RuCoAl$_2$ (P4/mmm), neutral Al$_{\mathrm{Co}}$, calculated in a cell of 32 atoms
functional: r²SCAN
DOS near E$_F$ (about ±0.4 eV): 0.462 states/eV per atom

W$_2$MoN$_3$ (Cm), (0 1 0) surface, film thickness 5.7 Å
functional: PBE
average nearest-neighbour interatomic distance: 2.092 angstrom
z$_{max}$ − z$_{min}$ of the slab's atomic positions: 4.172 angstrom
separation of the closest pair of atoms: 2.058 angstrom

bcc Fe (Im-3m), (001) surface, 5.7 Å film
functional: LDA
E$_{vac}$ − E$_F$: 4.35 eV
lab value: work function = 4.67 eV ((001) face)

HfZrGe2O8 (I-4), neutral O vacancy (site 1 of 2), 24-atom cell, from the pure elements
functional: MACE-MPA-0 (machine-learned potential)
defect formation energy: 4.09 eV

chalcopyrite CuBS$_2$, (1 1 0) surface, film thickness 7.0 Å
functional: PBE
ionization potential: 5.34 eV

Ga$_3$AlN$_4$ (Pm), neutral O$_{\mathrm{i}}$, 32-atom host supercell, chemical potentials taken from the elemental phases
functional: PBEsol
defect formation energy: 1.05 eV

KTaO3 (R-3)
functional: BLYP
remark: doubtful
effective mass of electrons: 2.95 m_0
lab value: KTaO3 (phase not stated): electron mass = 0.8 m_e (n-type, slightly oxygen-deficient, from transport, transport measurements)

HfZrN$_2$ (C2/m)
functional: PBEsol
DOS near E$_F$ (about ±0.4 eV): 0.310 states/eV per atom

YScTa$_2$O$_8$ (P2), W$_{\mathrm{Ta}}$ (site 1 of 2), 1-in-4 replacement
functional: PBEsol
remark: doubtful
substitutional energy: 3.67 eV

AgAuPb$_8$ (C222)
functional: PBE
remark: doubtful: it includes the strain energy of another functional's geometry
excess enthalpy over a mechanical mixture of Ccce AuPb$_4$ and Ccce AgPb$_4$: 0.279 meV per atom

Cd$_3$ZnSe$_4$ (P$\bar{4}$3m), Ga$_{\mathrm{Zn}}$, 1-in-4 replacement
functional: r²SCAN
substitutional energy: 1.19 eV

BaCu$_2$Se$_2$ (I4/mmm)
functional: PBE
length of lattice vector a: 4.085 angstrom
unit-cell parameter c: 13.22 angstrom
lab value: a = 4.04, c = 13.185 Å (diffraction)